When tetragonal Ba2O6TiZr (P4/mmm) is calculated with RPBE, the atomic volume is 14.4 Å³ per atom. When monoclinic O4WZn (P2/c) is calculated with DFT-LDA, the atomic volume is 10.6 Å³ per atom. In the lab, O4WZn (P2/c) shows a volume of 11.07 Å³/atom (293 K, diffraction). We ran r2SCAN meta-GGA on orthorhombic Ir2O6PbSr (Pmn2_1) and found that its atomic volume is 12.4 Å³ per atom. When hexagonal STeW (P6_3mc) is calculated with r²SCAN+D3(BJ), the atomic volume is 21.2 Å³ per atom. When orthorhombic Fe2MnNi2Pt3 (Pmm2) is calculated with SevenNet-0 (machine-learned potential) (remark: not the ground state), the atomic volume is 13.3 Å³ per atom. We ran DFT (PBE) on orthorhombic CdHgS2 (Pmm2) (-2% (100) biaxial strain) and found that its atomic volume is 26.0 Å³ per atom. We ran DFT (PBEsol) on monoclinic HfS2Se2Zr (C2) and found that its atomic volume is 30.1 Å³ per atom. We ran GFN1-xTB (tight binding) on GaAlP2 (P-4m2) (+1.5% uniaxial strain along [001]) and found that its atomic volume is 22.0 Å³ per atom.